Crystal	Space group	Case	lab value	Theory	Remark	Result
zinc-blende cadmium sulphide	#216	-	volume = 24.81 Å³/atom (diffraction)	CHGNet 0.3.0+D3(BJ) (machine-learned potential)	-	volume per atom 25.3 A^3/atom
monoclinic ordered Ge₀.₅₆₂₅Si₀.₄₃₇₅	#6	-	-	DFT (PBEsol)	-	unit-cell parameter a 6.803 Å; length of lattice vector b 3.937 Å; unit-cell parameter c 12.90 Å
InGaAl4B2P8	Pm	-	-	DFT (PBE)	-	electron effective mass m* 0.36 mₑ
monoclinic ordered Sn₀.₂Si₀.₈C	#8	-	-	GFN1-xTB (tight binding)	-	electron effective mass m* 0.43 mₑ
tetragonal Ti₂HfCN₂ (110) surface	#139	d_slab = 4.4 Å	-	DFT (PBEsol)	-	electron work function 2.80 eV
AgCuIn6	C2/m	(110) surface, 3.9 Å film	-	DFT (PBEsol)	-	electron work function 4.21 eV
orthorhombic ordered Sn₀.₅Ge₀.₅O₂ (100) surface	#65	d_slab = 9.7 Å	-	DFT (PBEsol)	-	IP 7.77 eV
ThCr2Si2-type BaRu₂As₂	#139	-	-	DFT (PBEsol)	doubtful: it includes the strain energy of another functional's geometry	E_f -0.66 eV/atom
trigonal YScGaN₃	#156	Si replacing Ga, site fraction 1/4	-	MACE-MPA-0 (machine-learned potential)	-	substitution energy -0.25 eV
monoclinic Hf₂SnS₃Se₃	#8	freestanding sheet, 2 ML	-	PBE+D3(BJ)	-	calculated energy gap 0.34 eV
hexagonal hafnium mononitride	#194	-	-	DFT-LDA	-	DOS within ~0.2 eV of E_F 0.253 states/eV per atom
orthorhombic ordered Si₀.₅Ge₀.₅	#51	neutral F interstitial, in-plane biaxial strain of +3%, (010) orientation (pseudocubic {110}), 32-atom simulation cell	-	DFT (PBEsol)	-	maximum displacement of a host atom from its unrelaxed position 0.604 Å